DFT results

Ni-Ag-Cu-In compound Ni3AgCuIn3 (Pmm2, No. 25), on the lattice of Ni3AgCuAl3 | PBEsol | density of states within about 0.2 eV of the Fermi level: 0.423 states/eV per atom
Co2Pt4AuPd (P4mm) | PET-OMat-S (machine-learned potential) | elastic constant C44: 62.39 GPa | Poisson's ratio (Hill average): 0.351 | longitudinal speed of sound in a polycrystal: 4.010 km/s | transverse speed of sound in a polycrystal: 1.923 km/s | elastic Debye temperature: 262.4 K
Mn6ZnSn (P-6m2) | PBEsol (remark: not the ground state) | formation energy: 0.18 eV/atom
Y2C3N6 (C2/m, No. 12) | HSE06 | electron effective mass: 0.79 m_e
ordered Cd0.375Mg0.625Se0.5Te0.5 (R3m, No. 160) | HSE06 | theoretical band gap: 1.58 eV
V2MoSe6 (vanadium molybdenum selenide) (P-6m2, No. 187), +2% uniaxial strain along [11-20], other dimensions held | HSE06 | magnetic moment: 0.22 μB/atom
Pb3Cd3SSe5 (P3m1, No. 156) | r²SCAN | volume: 33.0 Å³/atom
Hf3Te2 (hafnium telluride) (I4/mmm, No. 139) | rVV10 | volume: 25.5 Å³/atom
HfCo6Ge6 (hafnium cobalt germanide) (P6/mmm, No. 191) | PBEsol | theoretical band gap: 0.00 eV
KInI3 (potassium indium iodide) (R3, No. 146) | PBEsol | electron effective mass: 0.31 m_e
Zr-Cr-Hf-Mn compound Zr2CrHf2Mn (Cmcm, No. 63) | WC (remark: doubtful: it includes the strain energy of another functional's geometry) | formation energy: 0.06 eV/atom
2H-TaS2 (P63/mmc), -1.2% uniaxial strain along [1-100] | rVV10 | volume: 19.7 Å³/atom [experiment: unstrained TaS2 (P63/mmc): volume = 19.18 Å³/atom (diffraction)]